Simulation summary

We ran DFT-PBE on a (10-10)-oriented slab of PbPt (around 11 Å in thickness) and found that its lattice constant a is 4.387 Å, its lattice constant b is 5.548 Å, its mean distance to the nearest neighbour is 2.800 Å and its height between the outermost atoms is 9.835 Å.
We ran r2SCAN+D3(BJ) on In6Te3Se2S in P3m1 and found that its lattice constant a is 4.153 Å and its lattice constant c is 25.79 Å.
We ran DFT-PBEsol on Bi substituting for Sr in SrGaGeH in P3m1 (1 in 9) and found that its lattice constant a is 4.225 Å, its lattice constant c is 4.876 Å, its mean distance from the doped site to its 3 nearest neighbours is 2.539 Å and its change in volume per atom is 0.436 %.
When a phosphorus-for-selenium substitution (site 1 of 3) in hexagonal CuLa3GeSe7 in P63, #173 (1 out of 14) is calculated with DFT-PBEsol, the lattice constant a is 10.56 Å, the lattice constant c is 6.085 Å, the mean distance from the doped site to its nearest neighbour is 2.226 Å and the change in volume per atom is -1.281 %.
When Ga substituting for Al (next to 6 Al, 2 Co, 2 Rh and 4 Ru) in Ru4RhCoAl6 in P4mm (8.33% Ga) is calculated with DFT-PBEsol, the lattice constant a is 4.181 Å, the lattice constant c is 8.902 Å, the mean distance from the doped site to its 14 nearest neighbours is 2.727 Å and the change in volume per atom is 0.164 %.
Experiment gives As2Te3 (C2/m) a = 14.342, b = 4.016, c = 9.89 Å (300 K, powder X-ray diffraction, on the paper's own axes) and a density of 6.25 g/cm³ (monoclinic). When monoclinic arsenic telluride in C2/m, #12 is calculated with PBE+D3(BJ), the lattice constant a is 14.02 Å, the lattice constant b is 4.027 Å, the lattice constant c is 9.692 Å, the density is 6.503 g/cm³, the mean distance to the nearest neighbour is 2.744 Å and the β of the conventional cell is 96.30 °.
When ZnTlGaO4 in R3m is calculated with DFT-PBEsol, the lattice constant a is 3.385 Å and the lattice constant c is 25.98 Å.
When Bi substituting for Se (site 1 of 4) in In2SeS in P3m1 (25% Bi) is calculated with PBE+D3(BJ), the lattice constant a is 3.934 Å, the lattice constant c is 33.81 Å, the mean distance from the doped site to its 3 nearest neighbours is 2.997 Å and the change in volume per atom is 1.503 %.
We ran DFT-PBEsol on tetragonal Ti2PbBaO6 in P4/mmm, #123 and found that its lattice constant a is 3.955 Å, its lattice constant c is 7.896 Å, its density is 7.208 g/cm³, its mean distance to the nearest neighbour is 2.132 Å and its mean distance from Pb to its 12 nearest neighbours is 2.781 Å.
When a copper-for-zinc substitution in hexagonal ZnMg2O3 in P-6m2, #187 (1 out of 6) is calculated with DFT-r2SCAN, the lattice constant a is 3.484 Å, the lattice constant c is 12.63 Å, the mean distance from the doped site to its 5 nearest neighbours is 2.045 Å and the change in volume per atom is -0.205 %.
In experiments on Be (P63/mmc), a = 2.28, c = 3.58 Å (hcp, 298 K). We ran DFT-PBE on hexagonal beryllium in P63/mmc, #194 and found that its lattice constant a is 2.268 Å and its lattice constant c is 3.558 Å.
We ran DFT-PBE on a nitrogen-for-oxygen substitution in cubic silver oxide (1 out of 8) and found that its lattice constant a is 4.794 Å, its mean distance from the doped site to its 4 nearest neighbours is 2.017 Å and its change in volume per atom is -1.172 %.
We ran DFT-PBE on Fe substituting for Ni in MoNiSi in F-43m (1 in 8) and found that its lattice constant a is 5.586 Å, its mean distance from the doped site to its 8 nearest neighbours is 2.394 Å and its change in volume per atom is -0.964 %.
Measurements on TiAl3 (I4/mmm) find a = 3.849 Å (tetragonal). When D022 titanium trialuminide is calculated with DFT-PBEsol, the lattice constant a is 3.820 Å and the lattice constant c is 8.555 Å.
We ran DFT-PBEsol on orthorhombic Ti2N2O in Cmc21, #36 and found that its lattice constant a is 10.03 Å, its lattice constant b is 5.981 Å, its lattice constant c is 5.427 Å, its density is 2.853 g/cm³, its mean distance to the nearest neighbour is 1.843 Å and its shortest distance between two atoms is 1.811 Å.
We ran DFT-PBEsol on trigonal Al2Ga4N3P3 in P3m1, #156 and found that its lattice constant a is 3.501 Å and its lattice constant c is 17.34 Å.